Simulation summary

With LDA, we obtain for Ta4Ti5 intermetallic (I4/mmm, tetragonal) a density of states within about 0.2 eV of the Fermi energy of 1.895 states/eV per atom. With r²SCAN+D3(BJ), we obtain for C4H8N2O4 (C2/m) (at 4 GPa) a volume of 8.0 A^3/atom. In experiments on C4H8N2O4 (C2/m) at ambient pressure, the volume is 9.35 Å³/atom (diffraction). With r2SCAN, we obtain for hafnium zirconium vanadium nitride (Hf3Zr2VN6) (P3m1, trigonal) a unit-cell parameter a of 3.105 Å, a unit-cell edge length c of 16.22 Å, a mass per unit volume of 10.46 g/cm3, a mean distance to the closest neighbouring atom of 2.233 Å, a distance from hafnium to the closest atom in its first coordination shell of 2.243 Å and a longest Hf–X distance (X = first-shell neighbor) of 2.267 Å. Calculations on Hg4SeTe4Zn (Imm2, orthorhombic) with Stillinger-Weber (force field) yield a bulk modulus K of 46 GPa. With PBEsol, we obtain for Cd4Pd2GaAl intermetallic (P-6m2, hexagonal) (+2.4% (0001) biaxial strain) (remark: doubtful) an E_strain of 12.68 meV atom⁻¹. With rev-vdW-DF2, we obtain for SnGe2O3 (P21/m) a volume of 15.8 A^3/atom. Calculations on Co5Pd3 (R3m) with PET-OMat-S (machine-learned potential) yield a volume of 12.8 A^3/atom. Calculations on PdS6Br2 (P-1) (-0.5% uniaxial strain along [001]) with r²SCAN+rVV10 yield a unit-cell parameter a of 4.273 Å, a lattice parameter b of 7.244 Å, a unit-cell edge length c of 7.661 Å, a mass per unit volume of 3.589 g/cm3, a mean distance to the closest neighbouring atom of 2.177 Å and a distance from sulfur to the closest atom in its first coordination shell of 2.041 Å. With HSE06, we obtain for calcium lead tin oxide (CaPbSn2O6) (P4/mmm, tetragonal) a theoretical direct band gap of 4.273 eV. With r2SCAN, we obtain for barium strontium platinum telluride (BaSr3Pt4Te4) (C2/m, monoclinic) (+1% uniaxial deformation along [010]) an E_strain of 0.652 meV atom⁻¹ and a uniaxial tensile stress (negative in compression) of 0.832 GPa. Calculations on Ca3Ni8In (R3m) with r2SCAN yield a formation enthalpy of -0.15 eV atom⁻¹. Calculations on Ti5Ir3Ga2 intermetallic (P3m1, trigonal) (lattice fixed to that of Ti5Cu3Ga2) with PBEsol yield a theoretical band gap of 0.00 eV. Calculations on Ni2AgIn4 intermetallic (R-3m, rhombohedral) with r2SCAN yield a volume of 19.9 A^3/atom. Calculations on NbO (P4/nmm) with r²SCAN+rVV10 (remark: doubtful: it includes the strain energy of another functional's geometry) yield a formation enthalpy of -1.90 eV atom⁻¹. In experiments on NbO (Pm-3m), the formation enthalpy is -97.2 kcal/mol (298 K). Calculations on C4H20B4Cl2N2O6 (P-1) (at 3 GPa) with rVV10 yield a volume of 8.1 A^3/atom. Calculations on orthorhombic MnCoSi (Pnma) (-2% uniaxial strain along [010]) with r2SCAN yield a density of states within about 0.4 eV of the Fermi energy of 0.331 states/eV per atom, a spin polarisation near the Fermi level of -20.45 %, a highest spin moment of any atom of 3.392 μB, an E_strain of 3.519 meV atom⁻¹ and a uniaxial tensile stress (negative in compression) of -4.181 GPa. Measurements on unstrained MnCoSi (Pnma) find an ordered moment of 2.6 μB (for Mn, 4.2 K, neutron diffraction).